First-principles data

## HfSnSe2Te2, sheet
rev-vdW-DF2 results
remark: doubtful
work function: 5.30 eV

## TlGaPAs (Pmm2), cell parameters taken from TlInPAs
PBE results
remark: doubtful
shear modulus (Hill average): 25.86 GPa
Young's modulus (Hill average): 59.73 GPa
Poisson's ratio (Hill average): 0.155
longitudinal speed of sound in a polycrystal: 3.420 km/s
transverse speed of sound in a polycrystal: 2.186 km/s
elastic Debye temperature: 232.4 K

## HfTaSi4 (F222)
PET-OMat-S (machine-learned potential) results
volume: 15.4 Å³ per atom

## TiN (Fm-3m), cell parameters taken from HfN
MACE-MPA-0 (machine-learned potential) results
shear modulus (Hill average): 82.73 GPa
Young's modulus (Hill average): 201.1 GPa
elastic constant C11: 188.3 GPa
elastic constant C12: 82.46 GPa
elastic constant C44: 111.6 GPa
Poisson's ratio (Hill average): 0.215
experimental value: unstrained TiN (cubic, Fm-3m): shear modulus 192 GPa, Young's modulus 370 GPa, Poisson's ratio 0.19

## AuCuFe2Sb2 (P-4m2)
MACE-MPA-0 (machine-learned potential) results
lowest optical phonon at the zone centre (negative if imaginary): 60.52 cm⁻¹

## ordered K0.5Na0.5CrSe2 (C2/m), ferromagnetic (001) sheets with alternating magnetization
vdW-DF-cx results
volume: 21.9 Å³ per atom

## ordered Si0.5Ge0.25Sn0.25 (P3m1), under biaxial strain of +2% in the (0001) plane
GFN1-xTB (tight binding) results
lowest optical phonon at the zone centre (negative if imaginary): 41.06 cm⁻¹

## Fe3Se4 (C2/m), spins ferromagnetic
LDA results
density of states within about 0.4 eV of the Fermi level: 0.978 states/eV per atom
spin polarisation near the Fermi level: -13.62 %
largest spin moment on one atom: 0.930 μB
experimental value: Fe3Se4 (monoclinic Cr3S4 type, C2/m): ordered moment 2.89 μB (powder, for Fe, 4.2 K, neutron diffraction)

## HfMo2Cr (P2/m)
PBEsol results
bulk modulus: 216 GPa

## 1T-PdTe2, +1% [1-100] uniaxial strain
MACE-MPA-0 (machine-learned potential) results
energy relative to the unstrained cell: 0.474 meV/atom
uniaxial stress, positive in tension: 0.603 GPa

## Ba2TiTaO6 (P4/mmm), under biaxial strain of -2.25% in the (001) plane
PBE results
volume: 13.2 Å³ per atom

## Mn2CoPd (P4/mmm)
PET-OMat-S (machine-learned potential) results
elastic constant C44: 94.07 GPa
Poisson's ratio (Hill average): 0.313
longitudinal speed of sound in a polycrystal: 5.306 km/s
transverse speed of sound in a polycrystal: 2.769 km/s
elastic Debye temperature: 387.6 K

## AgSbSeTe (P3m1)
MACE-MPA-0 (machine-learned potential) results
remark: without LO-TO splitting
highest zone-center phonon: 139 cm⁻¹

## Ag2PbPI (P3m1)
HSE06@PBE results
theoretical smallest direct gap: 1.366 eV

## HfO2 (P6422)
PBE results
lattice constant a: 6.173 Å
lattice constant c: 6.782 Å
density: 4.685 g/cm³
mean distance to the nearest neighbour: 1.950 Å
shortest distance from Hf to its first shell of neighbours: 1.950 Å
longest distance from Hf to its first shell of neighbours: 1.950 Å
experimental value: HfO2 (phase not stated): density 10.2 g/cm³

## ordered Zr0.125Ti0.875Si (Pmmm)
PBEsol results
formation energy: -0.61 eV per atom

## ordered NiSi0.5Ge0.5 (Pmc21)
PBEsol results
density of states within about 0.2 eV of the Fermi level: 0.279 states/eV per atom

## half-Heusler TaFeSb (F-43m), -3% [110] uniaxial strain
LDA results
hole mass (harmonic mean over directions): 0.980 m_e

## Mo2CoNiSi2 (R-3m), under biaxial strain of +1% in the (0001) plane
MACE-MPA-0 (machine-learned potential) results
remark: doubtful: it relaxed to a cell whose proportions differ from the given one's by over 8%
volume: 14.4 Å³ per atom

## PdAu3Cu (P3m1)
r2SCAN results
formation energy: 0.16 eV per atom

## HfNbO4 (Pmmn), under biaxial strain of +1.5% in the (001) plane, other dimensions fixed
PET-OMAD-S (machine-learned potential) results
energy relative to the unstrained cell: 8.772 meV/atom
mean in-plane stress, positive in tension: 8.626 GPa

## TeSe5 (P1), uniaxially strained by -3% along [001], zero transverse strain
GLLB-SC results
theoretical band gap: 0.77 eV

## IrNiSi (F-43m)
PBE results
lowest optical phonon at the zone centre (negative if imaginary): 181.1 cm⁻¹

## Ni2Ge3 (P-3m1)
PBEsol results
theoretical band gap: 0.00 eV

## Nb2CrSe4 (C2/m)
BLYP results
remark: doubtful
theoretical band gap: 0.00 eV

## VNiSi (F-43m)
MACE-MPA-0 (machine-learned potential) results
volume: 13.7 Å³ per atom

## GaBAsSb (Pmm2), cell parameters taken from InBAsSb
r2SCAN results
density of states within about 0.2 eV of the Fermi level: 0.425 states/eV per atom
mean Fermi velocity: 6.593 10⁵ m/s

## SnWO5 (Cm)
PBEsol results
theoretical band gap: 2.08 eV

## BiTaS2Se2, sheet
PBE results
work function: 5.62 eV

## InTe (Fm-3m), at 1 GPa
revTPSS results
volume: 29.0 Å³ per atom
experimental value: InTe (Fm-3m) at ambient pressure: volume 29.22 Å³/atom (diffraction)

## TiTaCo2 (P4/mmm)
EAM (force field) results
bulk modulus: 145 GPa

## BaMn3Cr4O12 (Im-3)
PBE+U results
volume: 10.8 Å³ per atom